First-principles data

Fe6PtPd (Fm-3m) by PBEsol -> average volume per atom 12.4 Å³/atom
Pb2P2O7 (C2/m) by r²SCAN -> average volume per atom 15.0 Å³/atom [measured: Pb2P2O7 (P-1): volume 13.86 Å³/atom (diffraction)]
orthorhombic ScHfAu4Si2 (Amm2, no. 38), -0.8% biaxial strain in the (001) plane by SevenNet-l3i5 (machine-learned potential) -> average volume per atom 17.7 Å³/atom
rhombohedral Sr8SnPbO12 (R-3, no. 148), -1% uniaxial strain along [11-20] by r²SCAN -> average volume per atom 15.8 Å³/atom